DFT results

formula; symmetry; method; remark; result; experiment
NbNdO₄; Cmc2₁; r²SCAN+rVV10; -; mean atomic volume 13 Å³ per atom; NbNdO4 (C2/c): volume 13.14 Å³/atom (diffraction)
CaSr₂As₂; Cmc2₁; the RPA on formation and cohesion (on PBEsol's orbitals); from grey As; formation energy in the random phase approximation -1.25 eV/atom; -
La6OsGa2; Immm; DFT-r2SCAN; -; total magnetic moment per atom 0.0 Bohr magnetons per atom; -
Au₅MnY₃; R-3; DFT-r2SCAN; the magnetic order is undecided; total magnetic moment per atom 0.0 Bohr magnetons per atom; -